Calculated properties

Crystal; Symmetry; Theory; Remark; Theoretical energy band gap [eV]; experiment
Ti2O3 (dititanium trioxide); Ibca; r2SCAN+U; -; 0.65; Ti2O3 (corundum, R-3c): band gap = 0.2 eV (optical conductivity)
neodymium yttrium indium oxide Nd2YIn3O9; P63cm; r2SCAN+rVV10; 4f levels left out; 2.61; -
RbBaYWO6; P42/mmc; hybrid DFT (HSE06); -; 3.89; -
ZnGeTeO6; P42nm; DD-r2SCANH with spin-orbit coupling; -; 3.70; -
CdMn5Al4As4Se6; Pm; hybrid DFT (HSE06); -; 2.44; -
AlSb7O19; C2; hybrid DFT (HSE06); -; 2.58; -
Li6Zn2In4Ga8Se12S5; P3m1; hybrid DFT (HSE06); -; 1.45; -
GdTiNbO6 (gadolinium titanium niobate); Pna21; hybrid DFT (HSE06); -; 4.67; -
CuPt-ordered InAs0.5P0.5; R3m; hybrid DFT (HSE06); -; 0.83; -
cobalt chromium oxide CoCrO3; R3c; DFT (r2SCAN); -; 0.87; -
Heusler Fe2TiSi; -; hybrid DFT (HSE06); -; 1.93; Fe2TiSi (full Heusler L2_1, Fm-3m): band gap = 0.4 eV (film, 300 K, optical absorption)
B3ON2F; Pnma; hybrid DFT (HSE06); -; 6.35; -
rhombohedral Sb2Se3; R-3m; G0W0 with spin-orbit coupling; -; 0.21; Sb2Se3 (orthorhombic, Pnma): band gap = 1.2 eV (0 K, approximate)
AgNbO3 (silver metaniobate); R3c; hybrid DFT (HSE06); -; 3.49; AgNbO3 (phase not stated): band gap = 2.9 eV
Sc2Tc3Ni; P63/mmc; DFT (r2SCAN); -; 0.00; -
Rb12Th6P2Se17; P1; hybrid DFT (HSE06); -; 1.92; -
Al2Ge4O11; P-1; hybrid DFT (HSE06); -; 4.24; -
zinc gold gallium selenide Zn2AuGaSe4; I-42m; hybrid DFT (HSE06); -; 1.33; -
LaBi3Ge3Se9S3; R3c; hybrid DFT (HSE06); -; 2.22; -
CsGeCl3 (caesium germanium chloride); I-43m; hybrid DFT (HSE06); -; 2.31; -
PdIBr; P212121; an optimally tuned hybrid with spin-orbit coupling; -; 2.10; -
Be5PoTe4; R3m; hybrid DFT (HSE06); -; 2.32; -
Ag3Ru4Te8SBr; P21; r2SCAN+rVV10; -; 0.47; -
LiCaTa2O4F; P-6c2; hybrid DFT (HSE06); -; 2.55; -